Simulation summary

C₁₀H₄Br₂N₄S₄ in No. 14, at 4 GPa; HSE06+D3(BJ); calculated smallest direct gap 1.890 eV
fcc Rn, started as fcc; DFT-LDA; calculated smallest direct gap 4.377 eV
HfAl2F8 in C2/m, +2% biaxial strain in the (010) plane, other dimensions held; GW (G₀W₀@HSE06); calculated smallest direct gap 6.729 eV
C₅FeO₅ in No. 15; HISS; calculated smallest direct gap 5.396 eV
Pb2SnZnSe4 in Pm; HSE06 hybrid DFT; calculated smallest direct gap 2.077 eV; median energy of the optical transitions 4.690 eV
ZnKRbS in No. 216; r2SCAN meta-GGA; calculated smallest direct gap 2.294 eV
TaNaI₆ in No. 12, +1% biaxial strain in the (010) plane; r²SCAN+D3(BJ); calculated smallest direct gap 1.228 eV
Sn2CdZnSe4 in I-42m; HSE06 hybrid DFT; calculated smallest direct gap 0.940 eV
HgBeC₂N₄ in No. 21; DFT-LDA; calculated smallest direct gap 2.324 eV
In₂Ba₃As₂P₂ in No. 8; r²SCAN0; calculated smallest direct gap 1.880 eV
ordered Cd₀.₇₅Zn₀.₂₅S in No. 166; B1WC; calculated smallest direct gap 1.056 eV; median energy of the optical transitions 5.530 eV
GaCd₂AgSe₄ in No. 8; LAK; calculated smallest direct gap 0.357 eV; vs experiment: GaCd2AgSe4 (Pmn21): band gap 1.7 eV (293 K, optical absorption edge)
Li₅PSe in No. 123; HSE06 hybrid DFT; calculated smallest direct gap 2.848 eV
Au3TeSe3Br in R3m; r2SCAN meta-GGA; calculated smallest direct gap 1.067 eV
AlGa₄BP₄Sb₂ in No. 8; HSE06 hybrid DFT; calculated smallest direct gap 1.651 eV; hole mass (harmonic mean over directions) 0.212 m_e
Al3N2As in I-4m2, +0.75% biaxial strain in the (001) plane; HSE06 hybrid DFT; calculated smallest direct gap 0.948 eV